Computed values

[r²SCAN] RuW (space group Cmmm, No. 65), using the WMo cell parameters: average DOS within approximately ±0.2 eV of the Fermi level = 1.242 states/eV per atom, average Fermi velocity = 4.261 10⁵ m/s
[revTPSS] Ag4Pt (space group Im-3m, No. 229): average DOS within approximately ±0.2 eV of the Fermi level = 0.258 states/eV per atom
[MACE-MPA-0 (machine-learned potential)] LaNb2O8Y (space group C2, No. 5), uniaxially strained by -1% along [010]: elastic strain energy = 0.579 meV atom⁻¹, uniaxial stress (tension positive) = -1.384 GPa
[PBEsol+SOC] rock-salt LaP, (001) plane strained biaxially by -1.5% (remark: doubtful): average DOS within approximately ±0.2 eV of the Fermi level = 0.118 states/eV per atom
[PBE] Heusler Cu2InY: ΔHf = -0.3 eV per atom
[PBE] B2 CaCd (space group Pm-3m, No. 221): average DOS within approximately ±0.2 eV of the Fermi level = 0.676 states/eV per atom, average Fermi velocity = 6.890 10⁵ m/s
[PBEsol] Ba2Bi2O2Se3 (space group C2/m, No. 12), uniaxially strained by +0.75% along [010]: elastic strain energy = 0.281 meV atom⁻¹, uniaxial stress (tension positive) = 0.526 GPa
[PBEsol] HfS2Se6Sn3, 2D slab: a = 7.514 Å, unit-cell edge length b = 12.98 Å, mean nearest-neighbour distance = 2.641 Å, distance between the outermost atomic planes = 3.228 Å, min. Sn–1NN distance = 2.613 Å, maximum distance from Sn to its first-shell neighbors = 2.708 Å
[mBJ] AlGa3In2N6 (space group Pm, No. 6), (001) plane strained biaxially by -1.5%: calculated Eg^dir = 1.492 eV
[PBE] SnGe (space group Pmm2), -3% uniaxial strain along [010]: volume = 29 Å³/atom
[PBEsol] Ge3O8Sn (space group C2/m, No. 12), uniaxially strained by +1% along [001]: average electron effective mass = 0.23 m₀
[PBEsol] monoclinic AlGaO3: ΔHf = -2.5 eV per atom
[r²SCAN+rVV10] Ge2HfO8Zr (space group I-4m2, No. 119): mh* (harmonic average over directions) = 2.332 m₀
[PBEsol] SnSiO4 (space group P21), +3% biaxial strain in the (001) plane: maximum distance from Si to its first-shell neighbors = 1.641 Å, out-of-plane strain ε⊥ for the (001) orientation = -1.658 %
[PW91] Co2Hf3Si3 (space group Cmcm, No. 63), (001) plane strained biaxially by -1%: calculated E_gap = 0.0 eV
[LDA] CoFe2Ni (space group P4/mmm, No. 123), ε_biax = +1% in the (001) plane, all other strains zero: average DOS within approximately ±0.2 eV of the Fermi level = 1.342 states/eV per atom, degree of spin polarisation around EF = -76.98 %, maximum local spin moment = 2.669 μ_B
[PET-MAD-S 1.6+D3(BJ) (machine-learned potential)] Mo2S2SeTe (space group P3m1), -1% uniaxial strain along [0001] (remark: without LO-TO splitting): highest-frequency Γ mode without LO–TO splitting = 430 cm⁻¹
[PW91] Al2CaHfO6 (space group Imm2, No. 44) (remark: doubtful: it includes the strain energy of another functional's geometry): ΔHf = -3.2 eV per atom
[MS2] CoO4Ti2 (space group Fd-3m, No. 227) (remark: doubtful: it includes the strain energy of another functional's geometry): ΔHf = -2.6 eV per atom
[MS2] CuO4W (space group P-1, No. 2), (010) plane strained biaxially by +3%: maximum local spin moment = 0.705 μ_B [measured: unstrained CuO4W (P-1): ordered moment 0.67 μB (for Cu)]
[r²SCAN] AgAlLi2 (space group F-43m, No. 216): average DOS within approximately ±0.2 eV of the Fermi level = 0.306 states/eV per atom, average Fermi velocity = 10.52 10⁵ m/s
[PBE+D3(BJ)] SSe6TeZr4 (space group P3m1, No. 156), (0001) plane strained biaxially by +1%: average DOS within approximately ±0.4 eV of the Fermi level = 0.166 states/eV per atom, elastic strain energy = 1.773 meV atom⁻¹, mean in-plane stress σ∥ (positive = tensile) = 1.128 GPa
[PBE] GaIn2N3 (space group P-3m1, No. 164): calculated E_gap = 0.2 eV
[PBE] Ru5Ni (space group P-6m2): volume = 13 Å³/atom
[CHGNet 0.3.0+D3(BJ) (machine-learned potential)] O2Sn (space group P63mc, No. 186), ε_biax = +4.5% in the (0001) plane, all other strains zero: elastic strain energy = 50.09 meV atom⁻¹, mean in-plane stress σ∥ (positive = tensile) = 12.66 GPa
[PET-OMat-S (machine-learned potential)] B2 AlRh (space group Pm-3m, No. 221): volume = 14 Å³/atom
[PBE] A15 GeV3 (space group Pm-3n, No. 223): a = 4.764 Å, crystallographic density Dx = 6.923 g/cc, mean nearest-neighbour distance = 2.453 Å [measured: a = 4.769 Å (beta-W type (A15), X-ray diffraction)]
[PBEsol] ScInGa2O6 (space group P-3m1): average electron effective mass = 0.30 m₀
[HSE06@PBE] zinc-blende SZn (space group F-43m, No. 216), uniaxially strained by +1% along [110]: calculated Eg^dir = 3.104 eV [measured: unstrained SZn (zincblende, F-43m): band gap 3.8 eV (direct)]
[PBEsol] Ag3Li2 (space group I4/mmm, No. 139), (001) plane strained biaxially by +0.8% (remark: doubtful: the k-mesh, or the interpolation on it, may be too coarse): average DOS within approximately ±0.2 eV of the Fermi level = 0.284 states/eV per atom
[PBEsol+D3] S (space group P3221), +1.5% biaxial strain in the (0001) plane, other dimensions held: mh* (harmonic average over directions) = 1.452 m₀, elastic strain energy = 1.137 meV atom⁻¹, mean in-plane stress σ∥ (positive = tensile) = 0.529 GPa
[PBE+D3] Al8C3Si3 (space group C2/m, No. 12) (remark: doubtful: it includes the strain energy of another functional's geometry): ΔHf = 0.2 eV per atom